GGA-PBEsol run on SnGeSi2O8 (Pm), neutral Si vacancy (site 2 of 2), 48-atom cell (remark: doubtful: the moment doesn't fit the electron count, so bands are partly filled on this k-mesh) finished: calculated widest gap near the Fermi level = 2.203 eV, calculated gap between filled and empty levels = 0.000 eV
B3LYP run on chalcopyrite CuGaTe2 (I-42d, No. 122), Se dopant on a Te site, 1-in-16 replacement finished: calculated widest gap near the Fermi level = 1.456 eV, calculated gap between filled and empty levels = 1.456 eV [lab value: undoped CuGaTe2 (chalcopyrite, I-42d): band gap = 1.23 eV]
DFT-LDA run on Cu3VSe3S (R3m, No. 160) finished: calculated band gap = 0.80 eV
SevenNet-0 (machine-learned potential) run on Al2NP (R3m, No. 160), neutral interstitial N, -1.5% biaxial strain in the (0001) plane of the ordered structure, 28-atom supercell, referenced to the pure elements finished: formation energy = 0.17 eV
GGA-PBEsol run on In2AlSb3 (Cm, No. 8), Ti dopant on an In site (site 4 of 4), 25% Ti substitution finished: net spin moment of the cell = 1 μB, largest spin moment on one atom = 0.806 μB
r²SCAN run on Ti2SeS (Imm2, No. 44) (remark: doubtful) finished: mean Fermi velocity = 2.612 10⁵ m/s
GGA-PBEsol run on GeS (R3m, No. 160), Bi dopant on a Ge site, -3% biaxial strain in the (0001) plane, 1/16 doping (remark: doubtful: it relaxed to a cell whose proportions differ from the given one's by over 8%) finished: substitution energy = 0.56 eV
GGA-PBEsol run on rock-salt LiCl, (110) face, 10.7 Å thick finished: electron affinity = 1.52 eV
GGA-PBE run on bct In finished: volume = 28.0 Å³/atom [lab value: volume = 26.14 Å³/atom (diffraction)]
GGA-PBE run on GaAlN2 (R3m, No. 160), (11-20) face, 6.3 Å thick finished: calculated smallest direct gap = 2.074 eV
GGA-PBE run on SnSb (P4/mmm, No. 123), (100) face, 9.3 Å thick (remark: doubtful) finished: density of states within about 0.2 eV of the Fermi level = 0.467 states/eV per atom
LAK run on In8Sb7As (Fmm2, No. 42) finished: calculated band gap = 0.34 eV
PET-OMAD-S (machine-learned potential) run on 2H-SiC (P63mc, No. 186), (10-10) face, H-terminated 5.4 Å slab finished: surface energy relative to the bulk and H2 molecules = -0.023 J/m²
PET-MAD-S 1.6 (machine-learned potential) run on marcasite-type RuAs2 (Pnnm) finished: volume = 16.9 Å³/atom [lab value: volume = 16.61 Å³/atom (diffraction)]
HSE06@PBE run on MgCd2S2Se (Cm), neutral Mg interstitial, under -2.4% of biaxial strain in the (11-20) plane (on the ordered crystal's own axes), 24-atom cell finished: calculated widest gap near the Fermi level = 1.298 eV, calculated gap between filled and empty levels = 1.298 eV
WC run on Mg3ZnS4 (Pm-3m, No. 221), Al dopant on a Zn site, 1-in-4 replacement (remark: doubtful) finished: substitution energy = -0.85 eV
GGA-PBEsol run on Fe6CoPdNi2 (P4mm, No. 99), Ga dopant on a Fe site (site 6 of 6), 16.7% Ga substitution finished: density of states within about 0.4 eV of the Fermi level = 0.890 states/eV per atom, spin polarisation near the Fermi level = -34.44 %, net spin moment of the cell = 15.07 μB, largest spin moment on one atom = 2.716 μB
GGA-PBEsol run on PtPdSe4 (P21/c, No. 14), (001) face, 11.8 Å thick finished: mean distance to the nearest neighbour = 2.386 Å, distance between the film's outermost nuclei = 10.68 Å, shortest distance between two atoms = 2.365 Å
GGA-PBE run on AlGaF6 (R-3) finished: mean electronic relative permittivity = 2.101, long-wavelength refractive index (mean over directions) = 1.450, birefringence (extraordinary less ordinary index) = 0.003
GGA-PBE run on Ba2BiTaO6 (C2/m, No. 12), (010) face, 6.1 Å thick finished: calculated smallest direct gap = 2.958 eV [lab value: Ba2BiTaO6 (R-3): band gap = 3.2 eV (film, 40 nm, optical absorption)]
GGA-PBE run on B2 CoAl (Pm-3m), neutral Al vacancy, 32-atom cell (remark: doubtful: the average over energy may be far from the value at the Fermi level itself, and can even change the other way) finished: density of states within about 0.4 eV of the Fermi level = 0.434 states/eV per atom
r²SCAN run on NaZnSb (P4/nmm, No. 129), Ag dopant on a Zn site, 1-in-8 replacement finished: density of states within about 0.4 eV of the Fermi level = 0.148 states/eV per atom
PBE+D3(BJ) run on RuPd4AlI2 (I4/mmm, No. 139), two-dimensional (2D) nanosheet, 2-layer-thick film finished: work function = 4.72 eV
HSE06@PBE run on Sb2OS2 (C2/m) finished: calculated band gap = 1.90 eV
HSE run on Sn2GeSi (R3m) finished: calculated widest gap near the Fermi level = 0.683 eV, calculated gap between filled and empty levels = 0.683 eV
GGA-PBE run on AlAs, (110)-oriented film, approx. thickness 10 Å, P instead of the outermost As finished: mean distance to the nearest neighbour = 2.413 Å, height between the outermost atoms = 8.239 Å, distance from a replaced site to the nearest atom of the rest of the film = 2.372 Å
GGA-PBEsol run on NaLi2Rh3O6 (C2/m, No. 12) finished: formation energy = -1.23 eV/atom
PBE+D3(BJ) run on TiPI (P3m1), Si substituting for P, 1 in 9 (remark: doubtful) finished: net spin moment of the cell = 0.497 μB, largest spin moment on one atom = 0.047 μB
GGA-PBE run on Mg2SnZn3S3Se3 (P31m, No. 157), Sb dopant on a Se site, 1-in-9 replacement (remark: doubtful: the moment doesn't fit the electron count, so bands are partly filled on this k-mesh) finished: calculated gap between filled and empty levels = 0.000 eV
PET-OMAD-S (machine-learned potential) run on W2S3Te (Pmn21, No. 31), P dopant on a Te site, 1-in-4 replacement (remark: doubtful: it includes the strain energy of another functional's geometry) finished: substitution energy = -0.14 eV
GGA-PBE run on RhCoAs (Pnma, No. 62) finished: magnetic moment = 0.12 μB/atom
GGA-PBE run on GeSi4C (Imm2, No. 44), (010) face, 5.4 Å thick finished: calculated band gap = 0.00 eV